compound, symmetry, case, theory, remark, result, measured
Al₃InO₆, "R3, No. 146", -, PBEsol+D3, -, enthalpy of formation -2.73 eV/atom, -
Ge5Si4C3, Cm, -, PBE, -, mean nearest-neighbour distance of Ge 2.094 Å, -
TiTaSi4, F222, "(110) surface, 8.3 Å film", PBE, -, average distance from each atom to its closest neighbor 2.520 Å; extent of the slab's atomic coordinates along the surface normal 7.315 Å; shortest interatomic contact 2.474 Å, -
chalcopyrite CuInS₂, -, "(110) surface plane, 5.9-Å-thick slab", PBE, -, VBM depth below vacuum 5.23 eV, CuInS2 (I-42d): ionisation energy 5.05 eV
Pt₂Si₃, "P6₃/mmc, No. 194", "(0001) surface plane, 6.0-Å-thick slab", optB88-vdW, -, WF 4.43 eV, -
WMoS4, P-6m2, "Nb substituting for W, 1 in 4", PBE+D3(BJ), -, a 3.176 Å; c-axis length 11.94 Å; average distance from the dopant site to its 6 nearest neighbors 2.434 Å; change in average atomic volume 0.265 %, -
Ge₃Si, "P3m1, No. 156", "neutral Ge vacancy (VGe) (site 3 of 6), cell size N_atoms = 32", PBE, "doubtful: the moment doesn't fit the electron count, so bands are partly filled on this k-mesh", computed energy gap between occupied and unoccupied states 0.000 eV, -
W2CrN3, P1, -, PET-OMat-S (machine-learned potential), -, volume 9.7 A^3/atom, -
LaYCl₆, "P6̄, No. 174", -, r²SCAN, -, computed maximum bandgap in the neighbourhood of the Fermi energy 4.592 eV; computed energy gap between occupied and unoccupied states 4.592 eV, -
bridgmanite (MgSiO₃), "Pnma, No. 62", "(001) surface plane, 4.8-Å-thick slab", LDA, -, electron affinity (EA) 2.90 eV, -
BaSn, "Cmcm, No. 63", -, PBE, -, a 5.367 Å; b 12.73 Å; c-axis length 4.722 Å; ρ_calc 5.272 g cm⁻³; average distance from each atom to its closest neighbor 3.333 Å; shortest interatomic contact 3.005 Å, "a = 5.31, b = 12.485, c = 4.65 Å (diffraction, on the paper's own axes)"
TiSi, "Cmmm, No. 65", -, r²SCAN, -, DOS near EF (about ±0.2 eV) 0.540 states/eV per atom; ⟨vF⟩ 4.818 10⁵ m/s, -
MoPt, -, "(100)-oriented slab, ~11 Å slab cut parallel to {0001} of the hexagonal parent structure, with Co occupying the outermost Mo sites", LDA, -, DOS near EF (about ±0.2 eV) 1.132 states/eV per atom; spin polarization near EF -28.20 %; maximum site-projected spin moment 1.705 μB, -
MoSeTe, "P6₃mc, No. 186", "2D form, 1 ML", LDA, doubtful, electron affinity (EA) 4.21 eV, -
rutile GeO₂, -, "(100) surface plane, 13.3-Å-thick slab", revPBE+D3(BJ), -, VBM depth below vacuum 8.23 eV, -
AuAgSb, "P4/nmm, No. 129", "Ni atom occupying an Ag lattice site (NiAg), site fraction 1/8", PBEsol, -, energy of substitution 0.12 eV, -